First-principles data

Calculations on yttrium niobate (YNbO4) (space group Cmmm, No. 65) with QSGW yield a calculated smallest direct gap of 5.151 eV. Experimentally, YNbO4 (C2/c) has an optical gap of 4.1 eV (absorbance spectrum). With MS-B86bl, we obtain for LaAg2GaS4 (space group I-4, No. 82) a calculated smallest direct gap of 1.996 eV. Calculations on orthorhombic lanthanum yttrium oxide (space group Pnma, No. 62) (biaxial ε∥ = -1.2%, (001) plane) with HSE06 hybrid DFT yield a calculated smallest direct gap of 6.300 eV. Calculations on Sr2ScO3Cl (space group P4/nmm, No. 129) (+1.5% axial strain in the [110] direction) with HSE06 hybrid DFT yield a calculated smallest direct gap of 5.711 eV. With HSE06 hybrid DFT, we obtain for Y3Sc2GaN6 (space group Cmmm, No. 65) a calculated smallest direct gap of 1.498 eV. With GLLB-SC, we obtain for GaAl2N3 (space group Imm2, No. 44) (biaxial ε∥ = -2%, (001) plane) a calculated smallest direct gap of 5.236 eV. Experiment gives GaAl2N3 (alloy, P63mc) a band gap of 4.87 eV (film, optical transmittance and reflectance). With ωB97X, we obtain for sodium oxide (Na2O) (space group P42/mnm, No. 136) a calculated smallest direct gap of 7.017 eV. Calculations on ScAlN2 (space group P4/mmm) with DFT-LDA yield a calculated smallest direct gap of 0.512 eV. Calculations on ordered Mg0.5Zn0.5O (space group R-3m, No. 166) with mBEEF yield a calculated smallest direct gap of 3.718 eV. As measured, Mg0.5Zn0.5O (alloy, P63mc) has a band gap of 4.5 eV (film). Calculations on Ge2Si (space group P3m1, No. 156) with CAM-B3LYP yield a calculated smallest direct gap of 3.854 eV. Calculations on Mg2ZnPb3Se3Te3 (space group P31m, No. 157) with DFT (PBEsol) yield a calculated smallest direct gap of 0.764 eV. With r2SCAN meta-GGA, we obtain for Ca2In3GaTe8 (space group Pm) (+3.6% biaxial strain in the (010) plane) a calculated smallest direct gap of 1.300 eV. With r2SCANh, we obtain for ordered Zn2PbSe2Te0.5S0.5 (space group Cm, No. 8) a calculated smallest direct gap of 2.242 eV. With r2SCAN0, we obtain for sodium diselenide (NaSe) (space group P-1, No. 2) a calculated smallest direct gap of 2.976 eV. With DD-r2SCANH, we obtain for CuCd2GaSe4 (space group I-4, No. 82) (biaxial ε∥ = -1.2%, (110) plane) a calculated smallest direct gap of 1.262 eV. Calculations on Sr3Bi2Se6 (space group R-3m, No. 166) (-1% axial strain in the [1-100] direction) with HSE06+D3(BJ) yield a calculated smallest direct gap of 1.307 eV. Calculations on Be3CdSeTe3 (space group R3m, No. 160) (in the unit cell of Be3ZnSeTe3) with DFT (PBEsol) yield a calculated smallest direct gap of 1.010 eV. Calculations on 2H delafossite AuAlO2 with HSE06 hybrid DFT yield a calculated smallest direct gap of 2.757 eV. Calculations on Cs2MgPbTe4 (space group I-42m, No. 121) with DD-r2SCANH yield a calculated smallest direct gap of 1.692 eV. With HSE06 hybrid DFT, we obtain for Mg2TaN3 (space group Cmc21, No. 36) a calculated smallest direct gap of 4.282 eV. Calculations on δ-gallium selenide (space group P63mc, No. 186) with GW (G0W0 from PBEsol) yield a calculated smallest direct gap of 1.885 eV. Experimentally, GaSe (P63mc) has a band gap of 2.3 eV (film, 3 layers, 77 K, scanning tunnelling spectroscopy). Calculations on Cu2HgTiSSe3 (space group Cm, No. 8) (shear strain of +3% between the [001] and [010] directions) with HISS+SOC yield a calculated smallest direct gap of 1.717 eV, an energy relative to the unstrained cell of 1.315 meV/atom and a shear stress of 0.618 GPa. With HSE06 hybrid DFT, we obtain for CdGa2O4 (space group P-42m) a calculated smallest direct gap of 3.105 eV. In experiments on CdGa2O4 (Fd-3m), the band gap is 3.5 eV (powder, diffuse reflectance). Calculations on B7P2As3Sb2 (space group R3m) with DFT-LDA yield a calculated smallest direct gap of 1.337 eV. Calculations on 2H-copper aluminum oxide (space group P63/mmc, No. 194) with PBE0 yield a calculated smallest direct gap of 4.653 eV. With DFT-LDA, we obtain for Ta2O5 (space group C2/m) (remark: doubtful: a label or description may not fit the structure that was computed) a calculated smallest direct gap of 3.279 eV. Experiment gives Ta2O5 (Amm2) a band gap of 4.0 eV (powder, diffuse reflectance). With DD-RSH-CAM, we obtain for BaWSe4 (space group I41/amd, No. 141) (+2% biaxial (001) strain at constant perpendicular cell length) a calculated smallest direct gap of 2.419 eV. With HSE06 hybrid DFT, we obtain for In2AlBP4 (space group Amm2, No. 38) a calculated smallest direct gap of 1.015 eV. With evGW@r2SCAN, we obtain for ordered Ag2ZnSiSe1.5S2.5 (space group P1, No. 1) (+1.5% axial strain in the [100] direction) a calculated smallest direct gap of 2.826 eV. Calculations on zinc tin phosphide (ZnSnP2) (space group P-4m2, No. 115) (biaxial ε∥ = -2%, (001) plane) with DFT-LDA yield a calculated smallest direct gap of 0.486 eV. Experimentally, unstrained ZnSnP2 (chalcopyrite, I-42d) has a band gap of 1.45 eV. With DD-PBE0, we obtain for AlSiS (space group R-3m, No. 166) (biaxial ε∥ = -0.75%, (0001) plane) a calculated smallest direct gap of 2.260 eV. With HSE06 hybrid DFT, we obtain for Tl2SCl6 (space group Immm) a calculated smallest direct gap of 3.188 eV.